Computed values

| Compound | Space group | Case | Functional | Remark | Result | measured |
|---|---|---|---|---|---|---|
| Ca-Ti co-doped wurtzite AlN with 16.7% Ca and 16.7% Ti on the cation sites | - | (0001) film at 0% biaxial strain, one quasi-random Al32Ca8Ti8N48 cell | r2SCAN+rVV10 | not checked against measurements | lattice parameter a 3.250 Å; cell parameter c 5.098 Å | - |
| polar o-ZrO2 co-doped with cation-site Gd (3.12%) and anion-site F (1.56%) | - | stress-free, one quasi-random Zr31GdO63F cell | r2SCAN+rVV10 | not checked against measurements | lattice parameter a 5.281 Å; b-axis lattice parameter 5.073 Å; cell parameter c 5.098 Å | - |
| Hf0.5Zr0.5O2 (polar orthorhombic Pca2₁) doped with La on 6.25% of the cation sublattice and charge-balanced by vacancies on 1.56% of O sites | - | (001) film at -2% biaxial strain, one quasi-random Hf15Zr15La2O63 cell | r2SCAN+rVV10 | not checked against measurements | lattice parameter a 5.176 Å; b-axis lattice parameter 4.965 Å; cell parameter c 5.180 Å | - |
| D022 TaGa3 | - | - | DFT-PBEsol | - | lattice parameter a 3.777 Å; cell parameter along the c axis 8.636 Å | a = 3.796, c = 8.704 Å (D022) |
| TiO2 (anatase, 8 f.u. cell, 1 Si in place of Ti) | - | (101) film at -2% biaxial strain, space group Cm, the ideal anatase cell's axes | r2SCAN+rVV10 | not checked against measurements | lattice parameter a 3.769 Å; unit cell parameter b 3.657 Å; unit-cell edge length c 9.381 Å; V/f.u. 32.29 Å³; max. cell-angle deviation from 90° 2.5 ° | - |
| Gd-doped wurtzite GaN with Gd on 8.33% of cation sites | - | (0001) film at -2% biaxial strain, one quasi-random Ga44Gd4N48 cell | DFT-PBEsol | not checked against measurements | lattice parameter a 3.174 Å; cell parameter c 5.297 Å | - |
| polar orthorhombic (Pca21) ZrO2 with Yb on 6.25% of the cation sites and compensating vacancies on 1.56% of the O sites | - | stress-free, one quasi-random Zr30Yb2O63 cell | r2SCAN+rVV10 | not checked against measurements | lattice parameter a 5.276 Å; b-axis lattice parameter 5.072 Å; cell parameter c 5.107 Å | - |
| (Be + F)-doped rutile TiO2 (16-f.u. cell, 1 Ti replaced with Be, 2 O replaced with F) | - | lowest arrangement found, stress-free, space group P1, the ideal rutile cell's axes a ≤ b | DFT (LDA) | not checked against measurements; the rutile cell is partly reconstructed; the rutile cell can't hold a distortion that may lower it | lattice parameter a 4.539 Å; unit cell parameter b 4.592 Å; unit-cell edge length c 2.915 Å; V/f.u. 30.38 Å³; max. cell-angle deviation from 90° 0.1 ° | - |
| rs-ZnO with 4.17% Sc and 2.08% charge-compensating vacancies on the cation sites | - | stress-free, one quasi-random Zn45Sc2O48 cell | DFT (r2SCAN) | - | lattice parameter a 4.273 Å | - |
| perovskite compound BaTiO3 | - | (110) film at 0% biaxial strain, space group R3m, pseudocubic axes a ≤ b | r2SCAN+rVV10 | not checked against measurements | lattice parameter a 4.008 Å; unit cell parameter b 4.008 Å; unit-cell edge length c 4.006 Å; V/f.u. 64.36 Å³; average bond angle at anions shared by neighboring octahedra 172.2 °; max. cell-angle deviation from 90° 0.2 ° | - |
| cerium-doped ZrO2 in the polar Pca2_1 phase, Ce on 12.5% of cation sites | - | (111) film at +2% biaxial strain, one quasi-random Zr28Ce4O64 cell | DFT (r2SCAN) | not checked against measurements | lattice parameter a 5.369 Å; b-axis lattice parameter 5.167 Å; cell parameter c 5.188 Å | - |
| layered hexagonal (held flat) AlN with compensating vacancies on 4.17% of the cation sites and compensating vacancies on 4.17% of the N sites | - | stress-free, Al46N46 cell | DFT (r2SCAN) | - | lattice parameter a 3.301 Å; cell parameter c 4.146 Å | - |
| IrO2 | P4_2/mnm | - | DFT (r2SCAN) | - | lattice parameter a 4.505 Å; cell parameter along the c axis 3.177 Å | a = 4.499, c = 3.153 Å (rutile, 300 K, synchrotron powder XRD) |
| periodic (001) heterostructure of rutile-structured TiO2 and SnO2 | - | 1 and 3 cation planes in turn, stress-free, space group Cmmm, the ideal rutile cell's axes a ≤ b | DFT (LDA) | not checked against measurements | lattice parameter a 4.680 Å; unit cell parameter b 4.680 Å; unit-cell edge length c 3.133 Å; V/f.u. 34.31 Å³; max. cell-angle deviation from 90° 0.1 ° | - |
| oxygen-deficient ferroelectric o-phase ZrO2 (Pca2_1), uncompensated, O-site vacancy fraction 3.12% | - | (111) film at +2% biaxial strain, Zr32O62 cell | r2SCAN+rVV10 | not checked against measurements | lattice parameter a 5.314 Å; b-axis lattice parameter 5.103 Å; cell parameter c 5.099 Å | - |
| L12 Al3Li | - | - | DFT-PBEsol | - | lattice parameter a 4.0003 Å | a = 4.01 Å (δ' (L1_2), precipitate in Al-Li alloys) |
| (001)-oriented anatase TiO2/HfO2 superlattice | - | 2 and 2 cation planes in turn, stress-free, space group P21/m, the ideal anatase cell's axes a ≤ b | DFT (LDA) | not checked against measurements | lattice parameter a 3.823 Å; unit cell parameter b 3.869 Å; unit-cell edge length c 9.981 Å; V/f.u. 36.87 Å³; max. cell-angle deviation from 90° 2.5 ° | - |
| fluorite-type PtAl2 | - | - | RPBE | - | lattice parameter a 5.9806 Å | a = 5.922 Å (cubic) |
| rutile TiO2 | - | (110) film strained 50% of the way to the lattice of SnO2, space group Ima2, the ideal rutile cell's axes a ≤ b | DFT (LDA) | not checked against measurements; its symmetry isn't settled | lattice parameter a 4.557 Å; unit cell parameter b 4.557 Å; unit-cell edge length c 3.055 Å; V/f.u. 31.70 Å³; max. cell-angle deviation from 90° 2.1 ° | - |
| yttrium-doped TiO2 anatase (2 Y in place of titanium and 1 vacant oxygen site in 8 formula units) | - | lowest arrangement found, stress-free, space group P1, the ideal anatase cell's axes a ≤ b | r2SCAN+rVV10 | not checked against measurements; the anatase cell is probably only metastable; the anatase cell is partly reconstructed | lattice parameter a 3.598 Å; unit cell parameter b 3.773 Å; unit-cell edge length c 10.630 Å; V/f.u. 35.92 Å³; max. cell-angle deviation from 90° 4.2 ° | - |
| 6H-CaAlSi | P63/mmc | - | DFT (r2SCAN) | - | lattice parameter a 4.191 Å; cell parameter along the c axis 26.330 Å | - |
| Y-doped wurtzite GaN with Y on 16.7% of cation sites | - | stress-free, one quasi-random Ga40Y8N48 cell | r2SCAN+rVV10 | not checked against measurements | lattice parameter a 3.284 Å; cell parameter c 5.246 Å | - |
| (Al, Ta) co-doped rutile TiO2 with 1 Al and 1 Ta on Ti sites in 16 formula units | - | lowest arrangement found, stress-free, space group Fmmm, the ideal rutile cell's axes a ≤ b | r2SCAN+rVV10 | not checked against measurements | lattice parameter a 4.581 Å; unit cell parameter b 4.581 Å; unit-cell edge length c 2.951 Å; V/f.u. 30.97 Å³; max. cell-angle deviation from 90° 0.1 ° | - |
| planar-constrained hexagonal h-GaN with 16.7% of the cations replaced by La | - | clamped to the wurtzite phase's (0001) plane at -3% biaxial strain, one quasi-random Ga40La8N48 cell | DFT (r2SCAN) | not checked against measurements | lattice parameter a 3.222 Å; cell parameter c 6.324 Å | - |